[PBE+D3] antimonselite (Sb2Se3): mean atomic volume = 26 A^3/atom [observed: volume 27.09 Å³/atom (diffraction)]